Calculated properties

CaPb2O2Cl2, In-for-Pb substitution in a sheet, substitution level 1/10 by HSE06 => a-axis lattice constant 3.857 angstrom, lattice parameter b 12.82 angstrom, vertical distance between the top and bottom atoms 3.797 angstrom, average distance from the dopant site to its 3 nearest neighbors 2.158 angstrom, relative variation of the area per atom -0.133 %
trigonal CaMn2As2 (calcium manganese arsenide) (P-3m1), P-for-As substitution, substitution level 1/12 by r2SCAN => a-axis lattice constant 4.213 angstrom, c lattice constant 6.953 angstrom, average distance from the dopant site to its 4 nearest neighbors 2.485 angstrom, per-atom volume change ΔV/V0 -0.767 %
tetragonal Au-Ag-Zn compound AuAg4Zn4 (I4/mmm) by PBEsol => a-axis lattice constant 8.701 angstrom, c lattice constant 3.662 angstrom, calculated density 10.66 g/cm3, mean nearest-neighbour (NN) spacing 2.722 angstrom, minimum interatomic distance 2.717 angstrom
rhombohedral ordered Cd0.25Hg0.75Se0.25Te0.75 (R3m), As-for-Se substitution, substitution level 1/4 by r2SCAN => a-axis lattice constant 9.135 angstrom, c lattice constant 11.19 angstrom, average distance from the dopant site to its 4 nearest neighbors 2.580 angstrom, per-atom volume change ΔV/V0 -0.532 %
AcOH (R-3m) by r2SCAN => a-axis lattice constant 4.202 angstrom, c lattice constant 20.86 angstrom
IrPd3In4 (P4/mmm) by r2SCAN => a-axis lattice constant 3.145 angstrom, c lattice constant 13.94 angstrom
InGa6P4Sb3 (Cm) by r2SCAN => a-axis lattice constant 13.66 angstrom, lattice parameter b 4.092 angstrom, c lattice constant 12.26 angstrom, calculated density 4.977 g/cm3, mean nearest-neighbour (NN) spacing 2.437 angstrom, lattice parameter β (conventional cell) 95.51 °
orthorhombic Ni-Cu-Ga compound Ni3Cu2Ga (Cmmm) by r2SCAN => a-axis lattice constant 3.675 angstrom, lattice parameter b 10.90 angstrom, c lattice constant 3.345 angstrom, calculated density 9.241 g/cm3, mean nearest-neighbour (NN) spacing 2.460 angstrom, minimum interatomic distance 2.452 angstrom
triclinic PbFe2P4O14 (P-1) by HSE06 (remark: not the ground state) => a-axis lattice constant 4.843 angstrom, lattice parameter b 7.119 angstrom, c lattice constant 7.943 angstrom; vs experiment: a = 4.785, b = 7.097, c = 7.851 Å (single crystal, 298 K, single-crystal X-ray diffraction, on the paper's own axes)
CdSn4Se5 (I4/m) by HSE06 => a-axis lattice constant 9.423 angstrom, c lattice constant 5.995 angstrom, calculated density 6.128 g/cm3, mean nearest-neighbour (NN) spacing 2.873 angstrom, minimum interatomic distance 2.847 angstrom
Bi3TeS2 (P-3m1), C substituting for S (6-fold site), 1 in 12 by r²SCAN+D3(BJ) => a-axis lattice constant 4.135 angstrom, c lattice constant 23.39 angstrom, average distance from the dopant site to its 6 nearest neighbors 2.750 angstrom, per-atom volume change ΔV/V0 -3.695 %
cubic Hf-Rh-Ni compound HfRhNi4 (F-43m), Cu-for-Rh substitution, substitution level 1/4 by r2SCAN => a-axis lattice constant 6.665 angstrom, average distance from the dopant site to its 16 nearest neighbors 2.790 angstrom, per-atom volume change ΔV/V0 -0.315 %
tetragonal Y2MnNi4P3 (yttrium manganese nickel phosphide) (P-4m2) by r2SCAN => a-axis lattice constant 3.856 angstrom, c lattice constant 9.657 angstrom
MgBe2Zn2S5 (R3m), Ga substituting for Zn (site 2 of 2), 1 in 6 by r2SCAN => a-axis lattice constant 3.697 angstrom, c lattice constant 46.50 angstrom, average distance from the dopant site to its 4 nearest neighbors 2.437 angstrom, per-atom volume change ΔV/V0 1.423 %
Mg3Cd2Zn3S8 (Pm), P substituting for S (site 6 of 8), 1 in 16 by r2SCAN => a-axis lattice constant 6.869 angstrom, lattice parameter b 3.950 angstrom, c lattice constant 13.09 angstrom, average distance from the dopant site to its 4 nearest neighbors 2.410 angstrom, per-atom volume change ΔV/V0 0.236 %
rhombohedral Sc-Hf-Pd compound Sc3HfPd4 (R-3m) by r2SCAN => a-axis lattice constant 4.663 angstrom, c lattice constant 23.01 angstrom
orthorhombic Pd-Ag compound PdAg3 (Pmmn) by r2SCAN => a-axis lattice constant 4.703 angstrom, lattice parameter b 5.760 angstrom, c lattice constant 4.909 angstrom
orthorhombic SrMg2CrN4 (strontium magnesium chromium nitride) (Pmn2_1) by HSE06 => a-axis lattice constant 7.202 angstrom, lattice parameter b 5.596 angstrom, c lattice constant 5.377 angstrom, calculated density 3.743 g/cm3, mean nearest-neighbour (NN) spacing 1.902 angstrom, minimum interatomic distance 1.704 angstrom
rhombohedral Te4O9 (R-3), Sn-for-Te substitution (4-fold site), substitution level 1/8 by r²SCAN+rVV10 => a-axis lattice constant 9.333 angstrom, average distance from the dopant site to its 4 nearest neighbors 2.009 angstrom, per-atom volume change ΔV/V0 -0.756 %
rhombohedral ordered Cd0.4Zn0.6O (R-3m) by r2SCAN => a-axis lattice constant 3.129 angstrom, c lattice constant 38.85 angstrom
tetragonal MgS (magnesium sulfide) (P4_2/mnm), Te-for-S substitution, substitution level 1/16 by HSE06 => a-axis lattice constant 6.883 angstrom, c lattice constant 4.089 angstrom, average distance from the dopant site to its 4 nearest neighbors 2.720 angstrom, per-atom volume change ΔV/V0 2.475 %
trigonal Ta2Mo2CN (P-3m1) by r2SCAN => a-axis lattice constant 3.098 angstrom, c lattice constant 9.430 angstrom, calculated density 12.28 g/cm3, mean nearest-neighbour (NN) spacing 2.142 angstrom, minimum interatomic distance 2.108 angstrom
trigonal HfSnS4 (hafnium tin sulfide) (P-3m1), Al-for-Sn substitution, 25% Al substitution by r²SCAN+D3(BJ) => a-axis lattice constant 3.627 angstrom, c lattice constant 23.20 angstrom, average distance from the dopant site to its 6 nearest neighbors 2.412 angstrom, per-atom volume change ΔV/V0 -2.451 %
ε-Ni3N by r2SCAN => a-axis lattice constant 4.573 angstrom, c lattice constant 4.241 angstrom; vs experiment: a = 4.62, c = 4.3 Å (hexagonal, recovered from 20 GPa and 2000 K, electron diffraction)